DFT results

NiAs-type chromium antimonide by DFT (PBEsol) => mean atomic volume 19.9 A^3/atom; vs measured: volume 19.88 Å³/atom (diffraction)
Al3InN4 (No. 139) by DFT (LDA) (remark: doubtful) => directionally averaged hole effective mass (harmonic mean) 0.461 m0
GaGe (I-4m2) by PBEsol+SOC => E_form 0.10 eV atom⁻¹
CdV2O4 (I41/a) by PBE+U => unit-cell parameter a 6.313 angstrom, c 8.725 angstrom
Cd2GaTaP4 (No. 25) by PBE0 => calculated energy band gap 1.41 eV
InAlAsP (Pmm2) by DFT (PBE) => directionally averaged hole effective mass (harmonic mean) 0.166 m0
magnesium tin nitride (No. 187) by r²SCAN+D3(BJ) => mean atomic volume 12.7 A^3/atom
NbMoO4, freestanding sheet, strained +2.4% along both in-plane axes by DFT (LDA) => mean density of states in a window of roughly ±0.2 eV centred on EF 0.307 states/eV per atom